DFT results

tetragonal Ag₂Se (I4/mmm); DFT-LDA; volume 20 Å³/atom [expt.: Ag2Se (P212121): volume = 19.86 Å³/atom (290 K, diffraction)]